Relaxed structures from a DFT study of Pt on Si's site in ZrSiO4 (I41/amd)

They can include metastable forms and reference structures, such as a clean host or a free molecule. Learned potentials proposed many of the starting structures, and made any amorphous part.

A periodic cell (O168PtSi41Zr42, charge -4), relaxed in r2SCAN:
252
Lattice="-13.2452 0 5.988 -6.6226 -13.2452 0 3.3113 3.3113 14.9701" pbc="T T T"
O -4.486 -8.311 0.3
Si -3.305 -5.008 0.765
O -6.618 -12.878 0.991
O -6.762 -10.281 1.004
O -9.922 -12.828 1.825
O -3.302 -3.765 1.818
O -3.339 -6.208 1.856
Si -6.623 -4.972 2.244
Zr -3.279 -1.666 2.252
O -7.852 -8.266 2.7
O -5.396 -8.213 2.686
O -5.39 -1.667 2.667
O -1.219 -1.643 2.69
Pt -5.98 -11.312 2.804
O -12.001 -11.577 3.323
O -7.845 -4.963 3.318
O -5.41 -4.952 3.325
O -7.837 -11.681 3.495
Zr -9.933 -4.97 3.749
Zr -3.309 -5.019 3.725
Si -6.603 -1.659 3.744
Zr -9.817 -11.609 3.776
Si -6.614 -8.286 3.751
O -9.93 -9.492 4.195
O -9.944 -7.053 4.183
O -3.291 -7.047 4.22
O -9.919 -2.883 4.167
O -3.306 -2.906 4.176
O -3.32 -0.468 4.179
O -13.305 -9.48 4.824
O -13.144 -7.029 4.786
O -6.617 -7.031 4.814
O -6.615 -2.879 4.813
O -6.583 -0.447 4.819
O -6.689 -9.413 4.929
O 0.009 -0.475 4.891
Zr -13.268 -11.593 5.232
Zr -6.616 -4.969 5.237
Si -3.314 -1.685 5.244
Si -9.92 -1.65 5.229
Zr -6.688 -11.575 5.258
Si -9.956 -8.271 5.261
Zr -13.238 -4.956 5.27
O -15.324 -11.797 5.594
O -11.178 -11.625 5.675
O -17.685 -11.477 5.668
O -8.704 -4.958 5.675
O -4.529 -4.969 5.676
O -2.078 -4.966 5.681
O -11.135 -4.942 5.664
O -8.755 -11.584 5.768
O -15.271 -7.828 6.182
O -11.177 -8.271 6.33
O -4.515 -8.294 6.33
O -8.69 -1.655 6.286
O -4.53 -1.679 6.326
O -2.102 -1.672 6.329
O -11.12 -1.636 6.312
O -8.746 -8.246 6.35
Zr -13.316 -8.294 6.74
Zr -6.631 -8.268 6.747
Si -3.306 -4.97 6.738
Si -9.926 -4.935 6.747
Zr -6.625 -1.638 6.738
Zr -13.239 -1.528 6.698
Si -10.003 -11.589 6.776
Si -16.485 -11.385 6.823
O -13.075 -10.381 7.166
O -6.633 -10.343 7.227
O -15.637 -10.003 7.162
O -13.192 -6.189 7.166
O -6.621 -6.174 7.168
O -13.244 -3.755 7.159
O -6.619 -3.733 7.167
O -6.638 0.429 7.196
O -0.005 0.416 7.227
O -9.939 -6.158 7.82
O -3.307 -6.189 7.815
O -3.309 -3.753 7.815
O -9.916 -3.714 7.814
O -9.776 0.501 7.819
O -9.987 -10.368 7.853
O -3.361 0.435 7.85
O -17.501 -10.63 8.141
Si -13.256 -11.574 8.248
Zr -16.563 -8.464 8.173
Zr -9.956 -8.265 8.24
Si -13.232 -4.961 8.227
Si -6.62 -4.953 8.234
Zr -3.316 -1.654 8.241
Zr -9.938 -1.562 8.21
Si -6.638 -11.585 8.256
Zr -3.307 -8.282 8.256
O -12.016 -8.259 8.692
O -7.851 -8.259 8.679
O -5.397 -8.261 8.681
O -14.454 -8.217 8.662
O -7.845 -1.662 8.661
O -5.403 -1.656 8.673
O -1.227 -1.655 8.665
O -12 -1.631 8.675
O -12.041 -11.61 9.343
O -14.466 -11.529 9.334
O -14.451 -4.98 9.309
O -12.018 -4.96 9.316
O -7.835 -4.958 9.311
O -5.399 -4.961 9.302
O -1.236 1.656 9.332
O 1.208 1.663 9.327
Si -13.25 -8.252 9.739
Si -6.625 -8.27 9.742
Zr -3.302 -4.973 9.727
Zr -9.933 -4.945 9.725
Si -6.632 -1.65 9.734
Si -13.231 -1.625 9.73
Si -0.001 -1.649 9.728
Zr -16.676 -11.624 9.802
Zr -9.957 -11.582 9.753
O -16.486 -9.509 10.183
O -9.927 -9.489 10.18
O -3.295 -7.062 10.167
O -9.926 -7.044 10.17
O -9.919 -2.887 10.169
O -3.307 -2.868 10.154
O -9.94 -0.457 10.177
O -3.316 -0.432 10.169
O -13.246 -9.472 10.818
O -6.629 -9.495 10.806
O -13.239 -7.044 10.826
O -6.623 -7.047 10.809
O -13.237 -2.878 10.787
O -6.627 -2.87 10.805
O -6.638 -0.435 10.81
O -0.003 -0.432 10.801
Zr -13.278 -11.572 11.217
Si -16.536 -8.281 11.24
Si -9.919 -8.264 11.242
Zr -6.616 -4.964 11.229
Zr -13.244 -4.948 11.22
Si -9.931 -1.677 11.239
Si -3.309 -1.654 11.234
Zr -0.007 1.66 11.234
Si -3.286 -8.278 11.267
O -4.527 -4.927 11.625
O -2.088 -4.95 11.607
O 2.087 1.613 11.629
O -17.795 -11.609 11.691
O -15.334 -11.604 11.709
O -11.149 -4.96 11.661
O -8.708 -4.964 11.659
O -4.544 1.66 11.668
O -2.104 1.651 11.667
O -15.326 -8.281 12.335
O -11.142 -8.268 12.311
O -8.7 -8.268 12.316
O -4.542 -8.273 12.28
O -11.141 -1.68 12.321
O -8.71 -1.656 12.312
O -4.535 -1.655 12.297
O -2.089 -1.637 12.299
Zr -13.237 -8.268 12.738
Zr -6.581 -8.276 12.747
Si -9.928 -4.967 12.727
Si -3.298 -4.944 12.694
Zr 0.002 -1.655 12.724
Zr -13.245 -1.642 12.72
Zr -6.618 -1.647 12.728
Si -9.947 1.649 12.749
Si -3.323 1.651 12.737
O -6.635 -10.38 13.144
O -6.614 -6.17 13.148
O -13.235 -3.739 13.148
O -6.631 -3.738 13.147
O -0.011 0.436 13.145
O -13.235 -10.361 13.157
O -13.227 -6.18 13.158
O -6.614 0.437 13.155
O -3.297 -6.173 13.71
O -16.569 -10.376 13.821
O -9.936 -10.37 13.803
O -9.93 -6.186 13.798
O -9.921 -3.75 13.803
O -3.294 -3.719 13.756
O -9.947 0.429 13.822
O -3.32 0.431 13.806
Zr -9.913 -8.278 14.234
Si -13.23 -4.957 14.22
Si -6.619 -4.955 14.226
Zr -9.933 -1.661 14.235
Zr -3.3 -1.675 14.244
Si -0.006 1.65 14.224
Si -6.616 1.66 14.221
Zr -3.269 -8.282 14.364
O -5.434 -8.302 14.608
O -5.406 -1.655 14.644
O -14.452 -8.269 14.662
O -12.014 -8.271 14.655
O -7.841 -8.27 14.678
O -12.021 -1.66 14.654
O -7.839 -1.655 14.654
O -1.212 -1.664 14.651
O -14.455 -4.96 15.28
O -12.01 -4.955 15.291
O -7.844 -4.973 15.29
O -5.41 -4.92 15.293
O -1.23 1.65 15.287
O 1.206 1.636 15.289
O -7.841 1.655 15.282
O -5.397 1.657 15.294
Si -13.23 -8.271 15.738
Si -6.593 -8.289 15.736
Zr -3.296 -5.057 15.684
Zr -9.917 -4.973 15.731
Si -6.617 -1.661 15.726
Zr -9.94 1.654 15.726
Zr -3.302 1.655 15.73
O -9.913 -9.496 16.145
O -9.926 -7.058 16.141
O -9.911 -2.879 16.147
O -3.321 -2.854 16.128
O -9.943 -0.45 16.142
O -16.538 -9.498 16.163
O -3.312 -0.423 16.156
O -13.229 -9.506 16.782
O -6.579 -7.062 16.8
O -13.226 -7.042 16.793
O -13.238 -2.871 16.775
O -6.628 -2.878 16.798
O -6.608 -0.435 16.787
Si -9.899 -8.275 17.225
Zr -13.233 -4.966 17.218
Zr -6.586 -4.988 17.229
Si -9.929 -1.661 17.224
Zr -6.621 1.663 17.213
O -8.698 -5.005 17.639
O -11.13 -4.917 17.636
O -8.716 1.596 17.596
O -4.519 1.663 17.646
O -15.295 -8.273 18.291
O -11.139 -8.278 18.264
O -11.155 -1.672 18.284
O -8.701 -1.64 18.279
Si -9.913 -4.952 18.718
Si -9.928 1.619 18.683
Zr -13.226 -8.276 18.781
O -13.127 -6.139 19.14
O -13.346 -3.727 19.07
O -6.656 2.844 19.093
O -9.918 2.868 19.674
O -9.926 0.406 19.751
Si -13.194 -4.899 20.197
O -12.031 -1.661 20.63

A periodic cell (O168PtSi41Zr42, charge -3, atomic moments summing to 0.8 μB), relaxed in r2SCAN with forces of up to 0.13 eV/Å left:
252
Lattice="-13.2452 0 5.988 -6.6226 -13.2452 0 3.3113 3.3113 14.9701" pbc="T T T"
O -4.506 -8.283 0.342
Si -3.306 -4.96 0.747
O -6.674 -12.884 0.981
O -9.958 -12.816 1.829
O -3.28 -6.173 1.823
O -3.318 -3.742 1.818
Pt -6.246 -10.781 2.149
Si -6.627 -4.976 2.237
Zr -3.293 -1.64 2.24
O -7.864 -8.193 2.696
O -5.351 -8.058 2.704
O -5.398 -1.659 2.668
O -1.233 -1.663 2.674
O -12.041 -11.586 3.326
O -7.843 -4.965 3.319
O -5.404 -4.972 3.312
O -7.867 -11.561 3.458
Si -6.601 -8.292 3.717
Zr -9.936 -4.97 3.741
Zr -3.309 -4.962 3.733
Si -6.613 -1.662 3.744
Zr -9.822 -11.582 3.751
O -9.935 -9.479 4.161
O -9.951 -7.041 4.181
O -3.266 -7.032 4.195
O -9.926 -2.878 4.159
O -3.312 -2.885 4.174
O -3.314 -0.446 4.175
O -13.245 -9.487 4.816
O -6.635 -7.059 4.822
O -13.234 -7.049 4.818
O -6.613 -2.883 4.813
O -0.015 -0.474 4.848
O -6.621 -0.445 4.818
O -6.584 -9.451 4.863
Zr -13.235 -11.587 5.222
Zr -6.626 -11.597 5.183
Si -9.937 -8.272 5.237
Zr -6.621 -4.986 5.233
Si -9.925 -1.66 5.235
Si -3.313 -1.661 5.24
Zr -13.242 -4.946 5.259
O -17.754 -11.577 5.653
O -15.33 -11.589 5.681
O -11.171 -11.584 5.688
O -8.719 -11.594 5.74
O -11.145 -4.962 5.666
O -8.708 -4.961 5.668
O -4.528 -4.971 5.663
O -2.082 -4.955 5.671
O -15.322 -8.267 6.303
O -11.154 -8.279 6.317
O -8.724 -8.273 6.319
O -4.51 -8.255 6.336
O -11.135 -1.664 6.304
O -8.702 -1.662 6.302
O -4.532 -1.662 6.316
O -2.1 -1.67 6.322
Zr -13.247 -8.277 6.737
Zr -6.62 -8.283 6.723
Si -9.928 -4.959 6.738
Si -3.308 -4.966 6.733
Zr -6.627 -1.654 6.733
Zr -13.253 -1.535 6.687
Si -16.562 -11.586 6.757
Si -9.959 -11.59 6.757
O -13.237 -10.364 7.165
O -6.63 -10.35 7.179
O -13.24 -6.199 7.173
O -6.619 -6.184 7.164
O -13.246 -3.761 7.15
O -6.615 -3.745 7.163
O -6.614 0.433 7.165
O -0.01 0.419 7.175
O -16.519 -10.358 7.826
O -9.954 -10.369 7.834
O -9.931 -6.182 7.808
O -3.302 -6.183 7.809
O -9.923 -3.746 7.814
O -3.317 -3.748 7.807
O -9.912 0.432 7.817
O -3.336 0.433 7.831
Si -13.234 -11.588 8.231
Si -6.623 -11.588 8.215
Zr -16.56 -8.269 8.239
Zr -9.934 -8.278 8.23
Si -13.242 -4.959 8.227
Si -6.619 -4.965 8.232
Zr -3.314 -1.654 8.233
Zr -9.951 -1.635 8.233
Zr -3.31 -8.276 8.256
O -14.458 -8.273 8.66
O -12.02 -8.277 8.667
O -7.85 -8.269 8.662
O -5.399 -8.267 8.668
O -7.842 -1.66 8.653
O -5.403 -1.653 8.658
O -1.224 -1.668 8.658
O -12.009 -1.646 8.671
O -14.428 -11.587 9.322
O -12.01 -11.588 9.305
O -14.458 -4.964 9.31
O -12.022 -4.972 9.305
O -7.836 -4.967 9.307
O -5.399 -4.968 9.304
O -1.219 1.651 9.3
O 1.224 1.653 9.286
O -18.507 -11.681 9.564
Si -13.244 -8.273 9.732
Si -6.627 -8.272 9.728
Zr -9.931 -4.965 9.726
Zr -3.3 -4.964 9.722
Si -6.626 -1.655 9.725
Si 0.001 -1.663 9.722
Si -13.247 -1.645 9.713
Zr -3.31 1.654 9.734
Zr -16.55 -11.594 9.808
O -3.32 -2.868 10.145
O -16.551 -9.474 10.176
O -9.933 -9.498 10.162
O -9.939 -7.058 10.153
O -3.298 -7.056 10.159
O -9.929 -2.892 10.168
O -9.885 -0.454 10.175
O -3.311 -0.437 10.158
O -13.239 -9.492 10.807
O -6.63 -9.503 10.786
O -13.244 -7.055 10.806
O -6.634 -7.051 10.797
O -13.24 -2.882 10.785
O -6.62 -2.878 10.79
O -6.619 -0.439 10.803
O -0.005 -0.444 10.791
Zr -13.235 -11.587 11.217
Si -16.543 -8.259 11.242
Si -9.939 -8.275 11.227
Zr -13.241 -4.957 11.217
Zr -6.61 -4.972 11.231
Si -9.922 -1.67 11.236
Si -3.311 -1.657 11.228
Zr -0.006 1.645 11.207
Si -3.311 -8.273 11.254
O -11.149 -4.971 11.648
O -4.51 -4.961 11.642
O -2.07 -4.899 11.587
O -2.102 1.639 11.642
O 2.083 1.601 11.609
O -15.299 -11.585 11.697
O -8.711 -4.985 11.651
O -4.53 1.653 11.654
O -17.756 -11.6 11.777
O -15.324 -8.277 12.317
O -11.162 -8.276 12.294
O -8.725 -8.274 12.299
O -4.556 -8.247 12.284
O -11.14 -1.659 12.309
O -8.706 -1.668 12.312
O -4.535 -1.656 12.293
O -2.086 -1.655 12.29
Zr -13.244 -8.275 12.73
Zr -6.631 -8.299 12.723
Si -9.932 -4.974 12.722
Si -3.261 -4.948 12.695
Zr -6.619 -1.652 12.721
Zr 0.001 -1.664 12.722
Zr -13.244 -1.644 12.71
Si -3.311 1.646 12.727
Si -9.893 1.655 12.775
O -6.679 -10.415 13.093
O -13.233 -6.185 13.145
O -13.229 -3.744 13.138
O -6.667 -3.739 13.105
O -6.611 0.438 13.15
O -0.01 0.415 13.137
O -13.226 -10.365 13.152
O -6.593 -6.179 13.171
O -3.132 -6.177 13.702
O -16.503 -10.365 13.839
O -9.938 -10.373 13.789
O -9.948 -6.192 13.794
O -9.934 -3.753 13.791
O -3.292 -3.72 13.75
O -9.872 0.429 13.839
O -3.312 0.428 13.796
Zr -9.942 -8.281 14.226
Si -13.233 -4.962 14.21
Si -6.638 -4.93 14.213
Zr -9.931 -1.665 14.232
Zr -3.313 -1.678 14.236
Si -0.019 1.643 14.202
Si -6.608 1.658 14.22
Zr -3.379 -8.296 14.329
O -5.536 -8.495 14.543
O -12.033 -8.275 14.646
O -12.021 -1.659 14.645
O -7.842 -1.663 14.648
O -1.216 -1.653 14.646
O -5.415 -1.649 14.636
O -14.463 -8.274 14.655
O -7.898 -8.267 14.664
O -14.458 -4.963 15.268
O -12.019 -4.963 15.288
O -7.871 -4.966 15.27
O -5.451 -4.754 15.28
O 1.191 1.638 15.273
O -7.824 1.661 15.293
O -5.39 1.657 15.292
O -1.237 1.658 15.276
Si -13.245 -8.277 15.728
Si -6.644 -8.298 15.714
O -4.154 -6.876 15.721
Zr -9.928 -4.977 15.725
Zr -3.33 -5.047 15.698
Si -6.624 -1.655 15.721
Zr -9.924 1.65 15.725
Zr -3.305 1.653 15.725
O -9.951 -9.499 16.145
O -9.961 -7.059 16.148
O -9.934 -2.883 16.142
O -3.342 -2.851 16.11
O -9.935 -0.454 16.145
O -16.571 -9.496 16.161
O -3.312 -0.424 16.153
O -13.239 -9.503 16.786
O -13.245 -7.049 16.785
O -6.658 -7.047 16.751
O -13.236 -2.88 16.783
O -6.657 -2.853 16.812
O -6.613 -0.427 16.782
Si -9.939 -8.28 17.227
Zr -13.231 -4.969 17.208
Zr -6.601 -4.967 17.2
Si -9.935 -1.668 17.222
Zr -6.613 1.659 17.213
O -11.145 -4.954 17.644
O -8.71 -4.959 17.635
O -8.711 1.611 17.604
O -4.524 1.652 17.644
O -15.313 -8.295 18.266
O -11.169 -8.28 18.29
O -11.161 -1.672 18.282
O -8.715 -1.656 18.29
Zr -13.268 -8.275 18.736
Si -9.922 -4.956 18.715
Si -9.94 1.618 18.67
O -13.23 -6.173 19.125
O -13.252 -3.747 19.137
O -6.617 2.866 19.128
O -9.935 0.407 19.741
O -9.957 2.866 19.66
Si -13.241 -4.968 20.213
O -12.028 -1.659 20.627

A periodic cell (O168PtSi41Zr42, charge -1, atomic moments summing to 0.9 μB), relaxed in r2SCAN:
252
Lattice="-13.2452 0 5.988 -6.6226 -13.2452 0 3.3113 3.3113 14.9701" pbc="T T T"
O -4.535 -8.294 0.307
Si -3.308 -4.966 0.748
O -3.319 -6.19 1.817
O -3.298 -3.743 1.818
O -9.868 -12.792 1.859
Pt -6.635 -11.589 2.245
Si -6.621 -4.973 2.24
Zr -3.292 -1.641 2.247
O -5.422 -8.341 2.632
O -1.199 -1.589 2.634
O -7.851 -8.318 2.686
O -5.388 -1.646 2.675
O -12.021 -11.58 3.323
O -7.839 -4.962 3.314
O -5.398 -4.962 3.309
O -7.869 -11.215 3.682
Si -6.615 -8.305 3.742
Zr -9.929 -4.97 3.738
Zr -3.309 -4.965 3.732
Si -6.611 -1.651 3.744
Zr -9.912 -11.567 3.804
O -9.908 -2.877 4.147
O -10.007 -9.479 4.184
O -3.331 -7.063 4.16
O -9.927 -7.048 4.177
O -3.289 -2.868 4.163
O -3.293 -0.432 4.183
O -13.249 -9.496 4.821
O -13.246 -7.063 4.818
O -6.618 -7.047 4.782
O -6.615 -2.875 4.809
O -6.621 -0.433 4.816
O -6.507 -9.451 4.892
O -0.117 -0.481 4.893
Zr -13.257 -11.588 5.244
Zr -13.24 -4.975 5.247
Zr -6.624 -4.967 5.227
Si -9.918 -1.665 5.229
Si -3.309 -1.656 5.247
Zr -6.631 -11.588 5.349
Si -9.948 -8.264 5.251
O -17.734 -11.472 5.583
O -15.332 -11.584 5.694
O -11.186 -11.583 5.691
O -11.148 -4.966 5.664
O -8.711 -4.959 5.662
O -4.529 -4.959 5.651
O -2.089 -4.965 5.652
O -8.753 -11.637 5.785
O -15.347 -8.295 6.316
O -11.16 -8.257 6.333
O -8.718 -8.291 6.311
O -4.51 -8.254 6.34
O -11.133 -1.726 6.296
O -4.539 -1.655 6.308
O -2.114 -1.678 6.347
O -8.703 -1.649 6.304
Si -16.59 -11.58 6.734
Zr -13.252 -8.281 6.742
Zr -6.614 -8.271 6.738
Si -9.93 -4.963 6.736
Si -3.31 -4.962 6.723
Zr -6.625 -1.653 6.736
Zr -13.218 -1.626 6.684
O -19.494 -12.827 6.801
Si -9.993 -11.597 6.792
O -6.626 -6.182 7.144
O -13.254 -10.367 7.174
O -6.641 -10.355 7.221
O -13.25 -6.19 7.163
O -13.236 -3.745 7.16
O -6.625 -3.744 7.153
O -6.625 0.435 7.17
O -0.004 0.423 7.22
O -16.629 -10.386 7.843
O -9.929 -6.185 7.807
O -3.3 -6.18 7.793
O -9.926 -3.748 7.814
O -3.32 -3.746 7.8
O -9.98 0.429 7.789
O -9.987 -10.368 7.852
O -3.387 0.432 7.863
Si -13.266 -11.591 8.243
Zr -16.573 -8.29 8.23
Zr -9.938 -8.275 8.242
Zr -3.305 -8.272 8.227
Si -13.242 -4.962 8.228
Si -6.626 -4.966 8.221
Zr -3.321 -1.653 8.245
Zr -9.941 -1.648 8.231
Si -0.011 1.657 8.27
O -14.478 -8.286 8.663
O -12.034 -8.275 8.665
O -7.85 -8.267 8.661
O -5.401 -8.268 8.665
O -7.846 -1.66 8.652
O -5.41 -1.66 8.659
O -1.225 -1.664 8.669
O -12.016 -1.615 8.675
O -14.484 -11.597 9.31
O -12.049 -11.586 9.324
O -14.465 -4.973 9.298
O -12.023 -4.977 9.302
O -7.841 -4.969 9.299
O -5.404 -4.971 9.287
O -1.236 1.649 9.332
O 1.222 1.662 9.318
O -18.638 -11.96 9.665
Si -13.256 -8.28 9.733
Si -6.627 -8.275 9.729
Zr -9.932 -4.965 9.726
Zr -3.307 -4.953 9.7
Si -6.631 -1.656 9.728
Si 0.002 -1.657 9.73
Si -13.252 -1.627 9.732
Zr -16.595 -11.612 9.781
Zr -3.332 1.658 9.758
O -3.302 -7.047 10.126
O -3.318 -2.862 10.145
O -16.577 -9.501 10.167
O -9.933 -9.493 10.173
O -9.935 -7.057 10.159
O -9.94 -2.887 10.161
O -9.869 -0.454 10.167
O -3.314 -0.43 10.174
O -13.247 -9.497 10.807
O -6.633 -9.501 10.794
O -13.252 -7.058 10.801
O -6.632 -7.054 10.8
O -13.249 -2.886 10.769
O -6.63 -2.878 10.796
O -6.626 -0.441 10.806
O -0.003 -0.44 10.804
Si -16.559 -8.276 11.23
Si -9.933 -8.271 11.238
Si -3.31 -8.271 11.19
Zr -13.24 -4.963 11.214
Zr -6.621 -4.97 11.218
Si -9.926 -1.669 11.234
Si -3.312 -1.654 11.233
Zr -0.007 1.65 11.231
Zr -6.628 1.653 11.224
O -11.151 -4.972 11.649
O -8.713 -4.975 11.649
O -4.526 -4.921 11.61
O -2.08 -4.897 11.596
O -15.317 -11.597 11.669
O -4.536 1.659 11.668
O -2.099 1.651 11.664
O -17.752 -11.543 11.765
O -4.544 -8.265 12.239
O -15.328 -8.277 12.29
O -11.155 -8.273 12.304
O -8.717 -8.272 12.313
O -8.714 -1.675 12.315
O -4.533 -1.657 12.302
O -2.089 -1.659 12.301
O -11.155 -1.643 12.296
Zr -13.241 -8.279 12.724
Zr -6.627 -8.29 12.723
Si -9.932 -4.972 12.721
Si -3.296 -4.915 12.669
Zr -13.26 -1.66 12.727
Zr -6.623 -1.66 12.724
Zr 0.004 -1.659 12.725
Si -3.313 1.658 12.737
Si -9.887 1.663 12.768
O -6.644 -10.392 13.121
O -13.235 -6.189 13.14
O -13.237 -3.75 13.132
O -6.64 -3.749 13.129
O -13.236 -10.371 13.152
O -6.607 -6.188 13.152
O -6.615 0.431 13.152
O 0.002 0.426 13.159
O -3.26 -6.154 13.677
O -16.487 -10.364 13.834
O -9.931 -10.367 13.807
O -9.934 -6.189 13.796
O -9.936 -3.752 13.793
O -3.311 -3.723 13.772
O -9.889 0.433 13.827
O -3.306 0.438 13.806
Zr -3.31 -8.277 14.112
Zr -9.927 -8.275 14.234
Si -13.235 -4.967 14.207
Si -6.633 -4.958 14.212
Zr -9.932 -1.665 14.226
Zr -3.31 -1.654 14.23
Si -6.607 1.653 14.221
Si 0.005 1.657 14.218
O -5.447 -8.396 14.57
O -14.457 -8.274 14.642
O -12.02 -8.281 14.645
O -12.021 -1.663 14.65
O -7.838 -1.67 14.649
O -5.402 -1.66 14.644
O -1.217 -1.649 14.648
O -7.851 -8.281 14.679
O -14.459 -4.962 15.269
O -12.019 -4.964 15.284
O -7.85 -4.974 15.287
O -5.419 -4.896 15.279
O -7.82 1.651 15.298
O -5.387 1.653 15.293
O -1.207 1.674 15.3
O 1.229 1.673 15.281
Si -13.238 -8.28 15.717
Si -6.593 -8.287 15.72
Zr -9.929 -4.972 15.72
Zr -3.333 -4.995 15.66
Si -6.618 -1.664 15.719
Zr -9.921 1.642 15.72
Zr -3.3 1.659 15.729
O -3.681 -7.037 15.78
O -16.56 -9.502 16.13
O -9.943 -7.058 16.149
O -9.931 -2.887 16.142
O -3.315 -2.877 16.139
O -9.928 -0.458 16.141
O -3.305 -0.433 16.146
O -9.933 -9.497 16.153
O -13.234 -9.502 16.784
O -13.236 -7.052 16.777
O -6.581 -7.05 16.775
O -13.234 -2.874 16.791
O -6.622 -2.877 16.799
O -6.614 -0.439 16.784
Si -9.926 -8.275 17.226
Zr -13.233 -4.961 17.2
Zr -6.615 -4.976 17.218
Si -9.93 -1.671 17.219
Zr -6.61 1.654 17.21
O -11.146 -4.961 17.637
O -8.712 -4.965 17.638
O -11.158 1.583 17.603
O -8.709 1.606 17.611
O -4.517 1.66 17.639
O -15.322 -8.277 18.226
O -11.151 -8.277 18.296
O -11.151 -1.667 18.288
O -8.709 -1.667 18.288
Zr -13.238 -8.263 18.708
Si -9.929 -4.969 18.713
Si -9.94 1.601 18.669
O -13.22 -6.163 19.101
O -13.244 -3.738 19.14
O -6.632 2.876 19.138
O -9.977 2.844 19.672
O -9.926 0.408 19.769
Si -13.245 -4.968 20.2
O -12.022 -1.661 20.635
